Ir2CoGa (space group P4/mmm)
functional: HSE06
remark: not the ground state
density of states within about 0.2 eV of the Fermi level: 0.291 states/eV per atom
spin polarisation near the Fermi level: -53.38 %
largest spin moment on one atom: 2.478 μB

Mg$_{3}$O$_{4}$Zn (space group Pm)
functional: r2SCANh
calculated band gap: 4.08 eV

Hf$_{2}$N$_{4}$NbZr (space group P3m1)
functional: HSE06
remark: doubtful: it includes the strain energy of another functional's geometry
energy of formation: -1.61 eV/atom

AsCaClMg (space group R$\bar{3}$m), at 3 gigapascals
functional: rVV10
remark: without LO-TO splitting
top optical phonon: 295 cm-1

BiGe$_{2}$SbTe$_{5}$ (space group R3m)
functional: rVV10
lowest optical phonon at the zone centre (negative if imaginary): 23.11 cm⁻¹

Ga4AlN2As3 (space group R3m), +1% biaxial strain in the (0001) plane, other dimensions held
functional: HSE06
density of states within about 0.2 eV of the Fermi level: 0.071 states/eV per atom
energy relative to the unstrained cell: 2.275 meV/atom
mean in-plane stress, positive in tension: 1.993 GPa

N3Cl (space group Cmc21), at 2 GPa
functional: optB88-vdW
calculated band gap: 2.23 eV

F$_{4}$K$_{2}$O$_{2}$W (space group C2/m)
functional: r2SCAN+D3(BJ)
volume: 14.8 Å³/atom

C$_{2}$Ge$_{3}$Si$_{6}$Sn (space group Fmm2)
functional: r2SCAN
density: 3.931 g/cm³
mean distance to the nearest neighbour: 2.076 Å
lattice constant a: 9.133 Å
lattice constant b: 11.16 Å
lattice constant c: 8.769 Å
mean distance from C to its 4 nearest neighbours: 1.977 Å

alpha-MgCl2 (space group R-3m)
functional: r2SCAN+D4
calculated band gap: 6.47 eV
observed: band gap 7.5 eV (estimated from Cl K X-ray emission and absorption spectra)

Au$_{3}$Sc$_{4}$ (space group R$\bar{3}$m)
functional: LDA
remark: doubtful: it includes the strain energy of another functional's geometry
energy of formation: -0.65 eV/atom

In2GaSb3 (space group I-4m2)
functional: LDA
remark: without LO-TO splitting
top optical phonon: 207 cm-1

black P, sheared by +1.5% between the [100] and [001] axes
functional: r2SCAN+D3(BJ)
remark: without LO-TO splitting
top optical phonon: 481 cm-1
observed: unstrained P (orthorhombic A17 black phosphorus, Cmce): highest zone-centre phonon 467 cm⁻¹ (Raman)

CsH$_{2}$KO$_{2}$ (space group P1)
functional: PBEsol
remark: doubtful: it relaxed to a cell whose proportions differ from the given one's by over 8%
static permittivity: 9.4

Cu$_{2}$Ir (space group P$\bar{6}$2m)
functional: HSE06
energy of formation: 0.25 eV/atom

zinc-blende BeSe (space group F-43m)
functional: r2SCAN
volume: 17.2 Å³/atom